Compound  Symmetry  Case  Method  Remark  Result  measured
ordered PdIn0.5Al0.5  P63/mmc, No. 194  -  PBEsol  -  bulk elastic modulus 139 GPa  -
Co2PtNi  I4/mmm, No. 139  -  rMS-RPBEl  -  magnetization M 1.21 μB/atom  -
Li3LuAs2  P-3m1, No. 164  -  r2SCAN  -  density 5.699 g/cm^3; mean nearest-neighbour distance 2.593 Å; a 4.175 Å; unit cell dimension c 6.671 Å; mean bond length between the Lu site and its 6 nearest neighbours 2.922 Å  -
Tl4Bi  P-3m1, No. 164  -  r2SCAN  -  density 11.10 g/cm^3; mean nearest-neighbour distance 3.440 Å; a 3.584 Å; unit cell dimension c 13.80 Å; mean bond length between the Tl site and its 12 nearest neighbours 3.518 Å  -
LaNbO4  Cmc21, No. 36  -  r2SCAN  -  average volume per atom 13.7 Å^3/atom  LaNbO4 (C2/c): volume = 13.95 Å³/atom (diffraction)
Sc6O  P-31m, No. 162  uniaxially strained by -4.5% along [0001]  PBEsol  -  lowest optical phonon frequency at Γ (imaginary shown as negative) 164.2 1/cm  -
LaScAs  P4/nmm, No. 129  -  PBEsol  -  average volume per atom 23.9 Å^3/atom  -
CsAg2Br3  Immm, No. 71  in the CsAg2Cl3 lattice  HSE06  -  calculated band gap 2.62 eV  -
Nb6RhNi  Pm-3, No. 200  -  MACE-MPA-0 (machine-learned potential)  -  polycrystalline P-wave velocity 5.836 km/s; transverse sound velocity v_t of the polycrystalline aggregate 2.991 km/s; Θ_D (elastic) 389.3 K  -
VRu5  Cmmm, No. 65  in the VNi5 lattice  HISS  -  calculated band gap 0.00 eV  -
ordered Hf0.5Zr0.5Co2  F-43m, No. 216  -  HSE06  -  DOS near E_F (about ±0.2 eV) 0.760 states/eV per atom  -
MgZnGeO4  Cmc21, No. 36  -  MACE-MPA-0+D3(BJ) (machine-learned potential)  -  largest normal-mode wavenumber at the simulation cell's Brillouin-zone center 664.2 1/cm  -
NaPS2  R3m, No. 160  -  PBEsol  -  effective mass of electrons 0.22 m_0  -
PbO2  Pnnm, No. 58  at a pressure of 3 GPa  MACE-MPA-0 (machine-learned potential)  doubtful  lowest optical phonon frequency at Γ (imaginary shown as negative) 32.16 1/cm  -
Al2PSb  P3m1  at 1 GPa  SCAN  -  calculated direct band gap 0.697 eV  -
ordered BaS0.25Se0.75  Cmmm, No. 65  +2.4% isotropic strain within the (100) plane  PBEsol  -  average volume per atom 35.3 Å^3/atom  -
MgAg2Cu  I4/mmm, No. 139  -1.2% isotropic strain within the (110) plane  HSE06  without LO-TO splitting  highest-frequency Γ mode without LO–TO splitting 256 1/cm  -
MgNi2P2  I4/mmm, No. 139  -  r2SCAN  -  phonon contribution to the basal-plane electrical resistivity at 300 K 21.03 uOhm cm; c-axis electron-phonon resistivity at 300 K 11.33 uOhm cm; electron-phonon coupling parameter 0.360; electron mean free path at 300 K 7.489 nm  -
Y4Sn2N  I4/mmm  -  r2SCAN  -  phonon contribution to the basal-plane electrical resistivity at 300 K 144.7 uOhm cm; c-axis electron-phonon resistivity at 300 K 139.9 uOhm cm; electron-phonon coupling parameter 0.671; electron mean free path at 300 K 2.022 nm  -
MgZrIrIn  F-43m  +3% biaxial strain in the (001) plane  r2SCAN  -  average volume per atom 18.3 Å^3/atom  -
RuIn3  P42/mnm, No. 136  uniaxially strained by +0.8% along [110]  PBEsol  -  lowest optical phonon frequency at Γ (imaginary shown as negative) 48.46 1/cm  -
Pb3Si2Ge  Cm  -  r2SCAN  -  DOS near E_F (about ±0.4 eV) 0.105 states/eV per atom; largest normal-mode wavenumber at the simulation cell's Brillouin-zone center 359.1 1/cm  -
Mo2Ru2CoIrSi6  Fmm2, No. 42  -  PBEsol  -  DOS near E_F (about ±0.4 eV) 0.452 states/eV per atom; shear modulus (VRH average) 40.55 GPa; modulus of elasticity (Hill average) 114.2 GPa; largest normal-mode wavenumber at the simulation cell's Brillouin-zone center 377.8 1/cm; E_mix (ref. MoRuCoSi3 and MoRuIrSi3, both Pmm2) -0.014 meV/atom; Poisson's ratio (Voigt–Reuss–Hill average) 0.408  -
TaSiSb  P4/nmm, No. 129  -  PBEsol  -  average volume per atom 17.9 Å^3/atom  -